{"formula": "wolframite-type ScTaO4", "sg": "P2/c", "case": "-3% uniaxial strain along [010]", "xc": "LDA", "calculated Eg (direct) [eV]": 4.069}
{"formula": "Zn₂MgS₃", "sg": "P6₃mc", "case": "same cell size and shape as CdZn₂S₃", "xc": "optB88-vdW", "calculated Eg (direct) [eV]": 2.151}
{"formula": "tetragonal BaO₂", "case": "(110) in-plane biaxial strain of -1.5%", "xc": "GLLB-SC", "calculated Eg (direct) [eV]": 5.284}
{"formula": "HgLi₂Cl₃I", "sg": "P1", "xc": "HSE06", "calculated Eg (direct) [eV]": 3.523}
{"formula": "ZnSrO₂", "sg": "R-3m", "case": "+2% equibiaxial strain in (10-10), other strain components zero", "xc": "DD-RSH-CAM+SOC", "calculated Eg (direct) [eV]": 6.038, "experiment": "ZnSrO2 (Pnma): band gap 3.95 eV (nanostructure, optical absorption edge)"}
{"formula": "Sb3ScSe2S2Te2", "sg": "Cm", "xc": "rVV10", "calculated Eg (direct) [eV]": 0.818}
{"formula": "Nb₂SrPb₃O₉", "sg": "P-3m1", "case": "same cell size and shape as Ba₃SrNb₂O₉", "xc": "DD-RSH-CAM", "calculated Eg (direct) [eV]": 4.808}
{"formula": "zinc blende Si₀.₅Ge₀.₅", "sg": "F-43m", "case": "(110) in-plane biaxial strain of -1.2%", "xc": "MS2", "calculated Eg (direct) [eV]": 2.569}
{"formula": "KAsF6", "sg": "R-3", "xc": "HSE06", "remark": "doubtful: the cell may not be fully relaxed", "calculated Eg (direct) [eV]": 8.131}
{"formula": "CdPb3S3Se", "sg": "Pmmm", "xc": "GW (G0W0 from HSE06)", "calculated Eg (direct) [eV]": 0.832}
{"formula": "In2PAs", "sg": "P3m1", "xc": "HSE12", "calculated Eg (direct) [eV]": 1.098}
{"formula": "ordered Zn₀.₅Cd₀.₅SnPAs", "sg": "C2", "case": "[001] axis strained uniaxially by +2%", "xc": "HSE06", "calculated Eg (direct) [eV]": 0.834, "strain-induced change in total energy [meV per atom]": 1.875, "σ_uniaxial (tensile > 0) [GPa]": 1.210}
{"formula": "BaLaF5", "sg": "C2/c", "xc": "DD-r2SCANH+SOC", "calculated Eg (direct) [eV]": 12.04}
{"formula": "ordered Cd₀.₂₅Hg₀.₅Zn₀.₂₅Te", "sg": "Pmm2", "xc": "r2SCAN0", "calculated Eg (direct) [eV]": 1.666}
{"formula": "LaAg5F8", "sg": "I-4m2", "xc": "HSE06", "calculated Eg (direct) [eV]": 3.021}
{"formula": "InGeTe₃", "sg": "P-31m", "xc": "DD-r2SCANH", "calculated Eg (direct) [eV]": 0.909}
{"formula": "ordered CuIn₀.₅Al₀.₅SSe", "sg": "P1", "xc": "r2SCAN+SOC", "calculated Eg (direct) [eV]": 0.922}
{"formula": "Zn₃S₂Te", "sg": "I-4m2", "case": "[001] axis strained uniaxially by -1%", "xc": "DD-RSH-CAM", "calculated Eg (direct) [eV]": 2.524}
{"formula": "Ta₂La₄Na₂S₁₁O", "sg": "P1", "case": "under an applied pressure of 3 GPa", "xc": "optB88-vdW", "calculated Eg (direct) [eV]": 1.430}
{"formula": "TiSi₂C₃", "sg": "P3m1", "xc": "HSE06", "calculated Eg (direct) [eV]": 1.851}
{"formula": "YScO2S", "sg": "P4mm", "xc": "WC", "calculated Eg (direct) [eV]": 3.196}
{"formula": "Tl₃TeI", "sg": "C2/m", "xc": "LDA", "calculated Eg (direct) [eV]": 0.878}
{"formula": "Sc₃YO₈", "sg": "Cm", "case": "(010) in-plane biaxial strain of -1.6%", "xc": "r2SCAN0", "calculated Eg (direct) [eV]": 6.755}
{"formula": "ZrBaS₃", "sg": "Pm-3m", "xc": "r²SCAN", "calculated Eg (direct) [eV]": 1.229, "experiment": "ZrBaS3 (Pnma): band gap 1.92 eV (single crystal, 295 K, band-to-band photoluminescence)"}